Compound	Space group	Case	Functional	Remark	Result	experiment
Mo₃N	R3̄c, #167	-	r2SCAN+SOC	-	D(E) averaged from about 0.2 eV below to about 0.2 eV above EF 0.671 states/eV per atom	-
rutile HfO₂	P4₂/mnm, #136	-	PBEsol	-	compression modulus 229 GPa	HfO2 (PbCl2 type, Pnma): bulk modulus = 340 GPa
Ba₅P₄	Cmce, #64	biaxially strained by -1.5% in the (001) plane	CHGNet 0.3.0+D3(BJ) (machine-learned potential)	-	E_strained − E_unstrained 1.718 meV/atom; average in-plane stress (tensile positive) -0.613 GPa	-
CsCl3	R-3m	-	r2SCAN+D3(BJ)-ATM	-	calculated VBM–CBM gap 2.81 eV	-
Cu₃K₃P₂	R3̄m, #166	-	HSE06	-	a-axis lattice constant 5.760 Å; cell length c 19.96 Å; volumetric mass density 3.213 g/cm3; average nearest-neighbor distance ⟨dNN⟩ 2.684 Å; minimum distance from K to its nearest neighbors 3.285 Å; longest K bond length in the first coordination shell 3.785 Å	a = 5.72, c = 19.93 Å (diffraction)
RhZr₂Mg	P4mm, #99	-	r2SCAN	-	formation enthalpy -0.43 eV per atom	-
ordered CdS₀.₅Se₀.₂₅Te₀.₂₅	C2/m, #12	-	optPBE-vdW	-	formation enthalpy -0.49 eV per atom	-
LuBa₂AsO₆	Fm3̄m, #225	-	SevenNet-l3i5+D3(BJ) (machine-learned potential)	-	volume 13.5 Å³ per atom	-
AlGa₅Sb₅As	P3m1, #156	-	r2SCAN+rVV10	doubtful: the gap is so narrow that the bands may be inverted	me* 0.10 m₀	-
Mo₂WTa₃	P4/mmm, #123	-	PBEsol	without LO-TO splitting	maximum zone-center phonon frequency (no LO-TO splitting) 233 1/cm	-
ordered Cs₀.₅Na₀.₅TaO₃	Fm3̄m, #225	-	PBEsol	-	Hill shear modulus 124.1 GPa; VRH Young's modulus 308.5 GPa; elastic constant C11 422.2 GPa; elastic constant C12 88.87 GPa; elastic constant C44 101.7 GPa	-
PbSi₃Ge₄	R3m, #160	biaxially strained by -0.75% in the (0001) plane	HSE06	-	volume 23.4 Å³ per atom	-
InIr₂Sc	Fm3̄m, #225	-	r2SCAN	-	elastic Debye temperature θD 304.6 K	-
OsWV₄	Cmmm, #65	-	HSE06	-	min. optical phonon freq. at Γ (imag. as negative) 159.5 1/cm	-
AuZn	Pmma	-	r2SCAN	-	volume 15.6 Å³ per atom	AuZn (Pm-3m): volume = 16.23 Å³/atom (diffraction)
Zn₃MoTi₂	P4/mmm, #123	-	HSE06	doubtful: it includes the strain energy of another functional's geometry	formation enthalpy -0.04 eV per atom	-
Zn₄Cd₃Se₇	R3m, #160	biaxially strained by +2% in the (0001) plane	r2SCAN+D4	-	calculated lowest direct bandgap 1.259 eV	-
AgGeNO	Pmc2₁, #26	-	r2SCAN	-	volumetric mass density 5.875 g/cm3; average nearest-neighbor distance ⟨dNN⟩ 1.867 Å; a-axis lattice constant 3.065 Å; unit cell dimension b 7.133 Å; cell length c 5.442 Å; mean bond length at the Ag site for 2-fold coordination 2.129 Å	-
InKRb₂I₂Br₂	P2/m, #10	-	PET-OMat-S (machine-learned potential)	-	polycrystalline transverse sound velocity 1.286 km s⁻¹; elastic Debye temperature θD 120.2 K	-
In₂NAs	Pmc2₁, #26	-	HSE06	doubtful: it includes the strain energy of another functional's geometry	formation enthalpy -0.02 eV per atom	-
Zn₂TlLa₃	P3̄m1, #164	-	PET-OMat-S (machine-learned potential)	-	formation enthalpy -0.34 eV per atom	-
Ag₂PdNiO₄	P2/m, #10	biaxially strained by +2% in the (001) plane	r2SCAN	-	a-axis lattice constant 6.244 Å; unit cell dimension b 2.932 Å; cell length c 6.269 Å; volumetric mass density 7.228 g/cm3; average nearest-neighbor distance ⟨dNN⟩ 1.988 Å; minimum distance from Ag to its nearest neighbors 2.096 Å	-
LaSr	P3̄m1, #164	-	HSE06	doubtful	mean Fermi speed 2.584 10⁵ m/s	-
Cd₂SrRbKS₄	Cm, #8	-	PBEsol	-	compression modulus 26 GPa	-
BeLiAs	P4/nmm, #129	ε_biax = +3% in the (100) plane, all other strains zero	WC	-	calculated lowest direct bandgap 1.098 eV	-
Co₂RuScC	P4/mmm, #123	biaxially strained by +1% in the (001) plane	optB88-vdW	-	calculated VBM–CBM gap 0.00 eV	-
PtCuMoW	Pmmm, #47	-	r2SCAN	-	formation enthalpy 0.05 eV per atom	-
Cr₂Ti₃	R3̄m, #166	-	BEEF-vdW	-	compression modulus 150 GPa	-
SnMnCd	P4/nmm, #129	-	rev-vdW-DF2	not the ground state	calculated VBM–CBM gap 0.00 eV	-
InAu₆	P4/mmm, #123	with the lattice vectors of Au₆Ag	PBEsol	-	e-ph resistivity at 300 K (I ∥ ab) 10.50 μΩ·cm; phonon-limited resistivity along the c axis at 300 K 8.823 μΩ·cm; electron-phonon coupling constant λ 0.326; electronic mean free path ℓ at 300 K 14.00 nm	-
MgZn2Se3	Pmn21	-	r2SCAN	-	volume 23.9 Å³ per atom	-
ordered AlP₀.₅As₀.₅	P4̄m2, #115	+2.4% [001] uniaxial strain, lateral dimensions fixed	PBEsol	-	E_strained − E_unstrained 4.500 meV/atom; uniaxial stress σ (positive in tension) 2.769 GPa	-